Computed values

## GeH4 (germane) (I-43m, cubic)
r2SCAN+D3(BJ) results
remark: doubtful: two programs disagree under rev-vdW-DF2
volume: 13.9 Å^3/atom

## PbZn2O3 (Immm, orthorhombic)
HSE06 results
volume: 12.6 Å^3/atom

## Cu6InSn (P-6m2, hexagonal), (0001)-plane biaxial strain: -1.5%
optPBE-vdW results
volume: 14.6 Å^3/atom

## Y2SnTe4 (P1), P1 order
PBEsol results
volume: 33.8 Å^3/atom

## CaAg2Si2 (I4/mmm, tetragonal), (100)-plane biaxial strain: -2.4%
SevenNet-0 (machine-learned potential) results
volume: 19.1 Å^3/atom

## Hf3ScP4 (P3m1, trigonal)
PBEsol results
volume: 17.8 Å^3/atom

## Ti3NbSiC2 (Cmcm, orthorhombic)
PBEsol results
volume: 12.6 Å^3/atom

## Cu2CdGeS4 (copper cadmium germanium sulfide) (P1, triclinic)
PBEsol results
volume: 19.4 Å^3/atom
experiment: Cu2CdGeS4 (Pmn21): volume = 19.85 Å³/atom (diffraction)

## Ag3AsS4 (silver thioarsenate) (Pmn21, orthorhombic)
r2SCAN results
volume: 22.5 Å^3/atom
experiment: volume = 22.33 Å³/atom (diffraction)

## Ga2Al3O8 (C2/m)
MACE-MPA-0 (machine-learned potential) results
volume: 10.1 Å^3/atom

## D019 Fe3Ga (P63/mmc, hexagonal), [0001] axis strained uniaxially by +1%
CHGNet 0.3.0 (machine-learned potential) results
volume: 12.1 Å^3/atom
experiment: unstrained Fe3Ga (Pm-3m): volume = 12.45 Å³/atom (diffraction)

## double perovskite barium indium niobate
HSE06 results
volume: 14.2 Å^3/atom

## IrCo6Pt5 (Cmmm)
PBEsol results
volume: 12.9 Å^3/atom

## NbV5 (P-3m1, trigonal), [0001] axis strained uniaxially by +2%
r2SCAN results
volume: 14.2 Å^3/atom

## In4N2PAs (Aem2, orthorhombic)
PET-MAD-S 1.6 (machine-learned potential) results
volume: 20.5 Å^3/atom

## AuAgNi2In (R3m)
OFR2 results
volume: 15.4 Å^3/atom